According to DFT-PBE, Tm3Co2Si3 (Cmcm) has a volume of 17.5 Å³/atom.
At the PET-OMAD-S (machine-learned potential) level, Al2Pb (I4/mmm) (remark: doubtful: it relaxed to a cell whose proportions differ from the given one's by over 8%) shows a volume of 21.7 Å³/atom.
According to vdW-DF-cx, MoReS2Se2 (R3m) has a calculated bandgap energy of 0.00 eV.
According to DFT (r2SCAN), PbCaZr2O6 (P4/mmm) (remark: doubtful) has a harmonic mean of the directional hole effective masses of 0.536 m_0.
At the GW (G0W0 from PBEsol) level, SiZrO4 (Pmmn) shows a calculated bandgap energy of 4.00 eV. Measurements on SiZrO4 (I41/amd) find a band gap of 7.1 eV (estimate from synchrotron-excited luminescence spectra).
At the DFT (r2SCAN) level, WSnS4 (Imma) (+1% uniaxial strain along [010]) shows a volume of 23.0 Å³/atom.
According to PET-OMAD-S (machine-learned potential), WReO6 (Pmma) (+3% [100] uniaxial strain) has a ΔE vs. the undeformed cell of 8.395 meV atom⁻¹ and a uniaxial stress (tension positive) of 6.775 GPa.
At the DFT-PBE level, CaPbRu2O6 (I-42m) shows a density of states within about 0.2 eV of the Fermi energy of 0.569 states/eV per atom, a spin polarisation near the Fermi level of -39.02 % and a maximum local spin moment of 1.186 μ_B.
At the HSE06@PBE level, zinc aluminate spinel ((001)-plane biaxial strain: +3%, cell clamped out of plane) shows a calculated minimum direct band gap of 5.162 eV.
At the DFT-PBEsol level, RuCo2Ni (P4/mmm) shows a density of states within about 0.2 eV of the Fermi energy of 1.398 states/eV per atom, a mean Fermi speed of 2.890 10⁵ m/s, a spin polarisation near the Fermi level of 4.34 % and a maximum local spin moment of 1.201 μ_B.
According to SevenNet-l3i5 (machine-learned potential), body-centered cubic iridium has a volume of 14.5 Å³/atom. In the lab, Ir (Fm-3m) shows a volume of 14.15 Å³/atom (diffraction).
According to PET-OMat-S (machine-learned potential), YSc4N5 (R-3m) has a polycrystalline shear modulus in the Voigt-Reuss-Hill approximation of 140.4 GPa, an aggregate Young's modulus Y (VRH) of 335.9 GPa, a second-order elastic constant C11 of 372.9 GPa, a second-order elastic constant C12 of 94.49 GPa, a second-order elastic constant C13 of 82.94 GPa and a second-order elastic constant C33 of 388.9 GPa.
At the r²SCAN+rVV10 level, SnGe2SiO8 (C2/m) shows a calculated minimum direct band gap of 2.545 eV.
At the DFT (r2SCAN) level, In2Ga2NAs3 (Pm) shows a calculated bandgap energy of 0.00 eV.
According to PET-OMat-S (machine-learned potential), PtCoB2 (P21/m) has a lowest optical-branch frequency at the BZ center (negative for an imaginary mode) of 65.35 cm^-1.
According to GLLB-SC, PdPtI4 (Pc) (remark: doubtful) has a conduction-band effective mass of 0.53 m_0.